Task: estimate the DFT (PBEsol) result for CoAl [R-3m] (-0.75% uniaxial strain along [11-20]).
Answer: calculated bandgap energy 0.00 eV
Measurements on unstrained CoAl (Pm-3m) find a band gap of 0 eV (metallic, no gap).

Task: estimate the DFT (PBEsol) result for Ag4In2SnSb [Pmm2].
Answer: density of electronic states g(E) within roughly 0.2 eV on either side of the Fermi level 0.386 states/eV per atom

Q: What does rev-vdW-DF2 give for In2AlN2Sb [No. 119] (remark: doubtful)?
A: The density of electronic states g(E) within roughly 0.2 eV on either side of the Fermi level is 0.306 states/eV per atom.

Task: estimate the DFT (PBEsol) result for pyrochlore In2Ge2O7 (external pressure of 6 GPa) (remark: without LO-TO splitting).
Answer: highest Γ-point phonon frequency 812 cm^-1

Q: What does DFT (PBE) give for CaPd2Ge2 [No. 139]?
A: The density of electronic states g(E) within roughly 0.2 eV on either side of the Fermi level is 0.523 states/eV per atom.

Q: What does r2SCAN+rVV10 give for InGaS2 [No. 187] (remark: without LO-TO splitting)?
A: The highest Γ-point phonon frequency is 341 cm^-1.

Task: estimate the DFT (PBEsol) result for Sr2HfTiO6 [No. 38].
Answer: unit cell dimension a 7.920 Å, unit cell dimension b 5.695 Å, c 5.738 Å, mass per unit volume 6.385 g cm⁻³, mean nearest-neighbor separation 2.072 Å and shortest bond length from Sr to its first coordination sphere 2.646 Å

Q: What does PET-OMat-S (machine-learned potential) give for HfZrTi2N2 [P21] (-2.4% biaxial strain in the (010) plane)?
A: The elastic strain energy is 11.67 meV/atom and the mean in-plane stress σ_∥ (positive = tensile) is -3.669 GPa.

Q: What does SevenNet-l3i5 (machine-learned potential) give for Sc2TiAlO6 [No. 123]?
A: The arithmetic mean of the Voigt and Reuss shear moduli is 81.93 GPa, the polycrystalline Young's modulus (Hill) is 215.3 GPa, the elastic stiffness c11 is 306.3 GPa, the elastic stiffness c12 is 161.3 GPa, the elastic stiffness c13 is 114.4 GPa and the elastic stiffness c33 is 342.9 GPa.

Q: What does DFT (r2SCAN) give for PdNiSi4 [No. 166]?
A: The density of electronic states g(E) within roughly 0.2 eV on either side of the Fermi level is 0.318 states/eV per atom.

Task: estimate the DFT (PBE) result for MnSe2 [Pa-3] (spins ferromagnetic).
Answer: unit cell dimension a 5.894 Å, mass per unit volume 6.905 g cm⁻³ and mean nearest-neighbor separation 2.441 Å

Task: estimate the r2SCAN+rVV10 result for GeBi2S2Te2 [I-4m2].
Answer: volume per atom 29.4 Å^3/atom

Q: What does optB88-vdW give for a 2D sheet of HfS2?
A: The calculated bandgap energy is 1.24 eV.

Task: estimate the hybrid DFT (HSE06) result for cubic Cs3Sb.
Answer: calculated E_g (direct) 1.615 eV
In the lab, Cs3Sb (alloy, Fd-3m) shows a band gap of 1.6 eV (300 K).

Q: What does DFT (PBEsol) give for ScNb3 [No. 10]?
A: The mass per unit volume is 7.326 g cm⁻³, the mean nearest-neighbor separation is 2.811 Å, the unit cell dimension a is 2.844 Å, the unit cell dimension b is 4.654 Å, the c is 5.618 Å and the lattice angle β of the conventional cell is 99.34 degrees.

Task: estimate the DFT (PBEsol) result for Sr2ZrTiO6 [No. 87].
Answer: volume per atom 12.8 Å^3/atom

Task: estimate the DFT (PBEsol) result for delafossite CuAlO2 [No. 166] ((0001) in-plane biaxial strain of +1.6%, no out-of-plane cell relaxation).
Answer: mean nearest-neighbor separation 1.879 Å, shortest bond length from Al to its first coordination sphere 1.928 Å and longest Al–neighbour distance in the first coordination sphere 1.928 Å

Q: What does rVV10 give for ZnO [No. 123] ((001) in-plane biaxial strain of +2.4%, no out-of-plane cell relaxation)?
A: The mean nearest-neighbor separation is 2.071 Å, the shortest bond length from Zn to its first coordination sphere is 2.071 Å and the longest Zn–neighbour distance in the first coordination sphere is 2.071 Å.

Task: estimate the MACE-MPA-0 (machine-learned potential) result for Li4CaSe2I2 [No. 123].
Answer: arithmetic mean of the Voigt and Reuss shear moduli 9.88 GPa, polycrystalline Young's modulus (Hill) 25.53 GPa, elastic stiffness c11 33.87 GPa, elastic stiffness c12 14.42 GPa, elastic stiffness c13 14.96 GPa and elastic stiffness c33 27.77 GPa

Q: What does LAK give for AuInTeSe [No. 160]?
A: The density of electronic states g(E) within roughly 0.2 eV on either side of the Fermi level is 0.515 states/eV per atom and the average Fermi velocity is 5.836 10⁵ m/s.

Task: estimate the DFT (PBEsol) result for AlBNSb [Cm] (-1.5% uniaxial strain along [010]).
Answer: density of electronic states g(E) within roughly 0.2 eV on either side of the Fermi level 0.301 states/eV per atom

Task: estimate the PBE+U result for V4In2O9 [No. 12].
Answer: volume per atom 13.8 Å^3/atom

Task: estimate the HSE06@PBE result for NaBiGe2P4 [No. 82].
Answer: calculated E_g (direct) 0.895 eV

Task: estimate the DFT (PBEsol) result for Au8S [No. 216].
Answer: density of electronic states g(E) within roughly 0.2 eV on either side of the Fermi level 0.161 states/eV per atom and E − E(Immm) 67.26 meV/atom

Q: What does DFT (r2SCAN) give for WCo2 [I4/mmm]?
A: The density of electronic states g(E) within roughly 0.2 eV on either side of the Fermi level is 0.726 states/eV per atom, the average Fermi velocity is 2.764 10⁵ m/s, the DOS spin polarization near E_F is -50.65 % and the largest atomic spin magnetic moment is 1.241 μ_B.

Task: estimate the PBE+U result for Tl3VF8 [No. 63].
Answer: unit cell dimension a 8.367 Å, unit cell dimension b 17.41 Å and c 7.112 Å

Task: estimate the MACE-MPA-0 (machine-learned potential) result for Ga2PN [No. 115] (remark: without LO-TO splitting).
Answer: highest Γ-point phonon frequency 356 cm^-1

Q: What does DFT (PBE) give for Fe7Co4Pd3 [No. 123]?
A: The density of electronic states g(E) within roughly 0.4 eV on either side of the Fermi level is 0.801 states/eV per atom, the DOS spin polarization near E_F is -61.96 % and the largest atomic spin magnetic moment is 3.067 μ_B.

Q: What does DFT (PBE) give for L10 PtFe?
A: The density of electronic states g(E) within roughly 0.2 eV on either side of the Fermi level is 0.625 states/eV per atom, the average Fermi velocity is 5.362 10⁵ m/s, the DOS spin polarization near E_F is -38.54 % and the largest atomic spin magnetic moment is 3.040 μ_B.
Measurements on it find an ordered moment of 2.8 μB (for Fe, by neutron diffraction, on a bulk sample).

Task: estimate the HSE06@PBE result for LaY3O6 [No. 146] ((0001) in-plane biaxial strain of +2.4%, no out-of-plane cell relaxation).
Answer: calculated bandgap energy 5.71 eV

Q: What does DFT (r2SCAN) give for Sr2AlFeO6 [P4/mmm] (remark: doubtful: it includes the strain energy of another functional's geometry)?
A: The formation energy per atom is -2.60 eV/atom.

Q: What does DFT (LDA) give for In4Se3S [Pm-3m] (+3% uniaxial strain along [111], other dimensions held)?
A: The wavenumber of the lowest-lying optical phonon at the Brillouin zone centre (negative if imaginary) is 14.21 cm^-1.